Compound; Symmetry; System; observed; Theory; Theoretical VBM–CBM gap [eV]
antiperovskite Na3HTe; -; -; -; r2SCAN; 3.39
zinc diarsenide; Pna2_1, no. 33; start: r²SCAN; ZnAs2 (P21/c): band gap 0.92 eV; GW (G0W0@r2SCAN); 1.78
TaNbSiTe4; P21/c; -; -; HSE06; 0.28
TiPd5Hg2; Immm, no. 71; -; -; r2SCAN; 0.00
MgP4Te; Pc, no. 7; -; -; HSE06; 0.78
KB3S5; C2, no. 5; -; -; r2SCAN; 2.67
Sr3Sc2Si3O12; Ia-3d, no. 230; -; -; r2SCAN0; 6.62
ZnAlAsSe; R3m, no. 160; -; -; DD-RSH-CAM with spin-orbit coupling; 2.78
InTa2O4F3; P4mm, no. 99; -; -; HSE06; 2.59
ullmannite-type IrSbSe; P213; -; -; HSE06; 1.91
MgZn3S4; P-43m; -; Zn0.75Mg0.25S (alloy, P63mc): band gap 3.95 eV (film, 300 K, optical transmission); HSE06; 3.57
anti-Ruddlesden-Popper Sr4Sb2O; I4/mmm; -; -; r2SCANh; 1.76
ordered Ba1.5Sr0.5ScTaO6; Pn-3m, no. 224; -; -; r2SCAN; 3.65
LiCdBSe3; Cc, no. 9; -; -; DD-RSH-CAM with spin-orbit coupling; 3.56
Si5N6; P2_1/m, no. 11; -; -; r2SCAN; 1.92
Be2HgP2; P-3m1, no. 164; -; -; r2SCAN+rVV10; 0.00
LiCdBS3; Cc, no. 9; -; -; DD-RSH-CAM with spin-orbit coupling; 4.50
Na6LiSc14As7S14; R-3, no. 148; -; -; HSE06; 0.75
Mg3NiO4; I4/mmm, no. 139; -; -; r2SCAN+U+rVV10; 4.10
HfSnO4; Pmmm, no. 47; -; -; DD-r2SCANH with spin-orbit coupling; 4.87
BN; P63/mmc; -; band gap 5.8 eV (hexagonal, 298 K); an optimally tuned hybrid; 6.71
Ni4Be8Ge; I4/m, no. 87; -; -; r2SCAN; 0.00
AgMg2GaSe4; I-42m, no. 121; -; -; DD-RSH-CAM with spin-orbit coupling; 3.14
Mo2Si2O7; C2/m, no. 12; -; -; r2SCANh; 3.26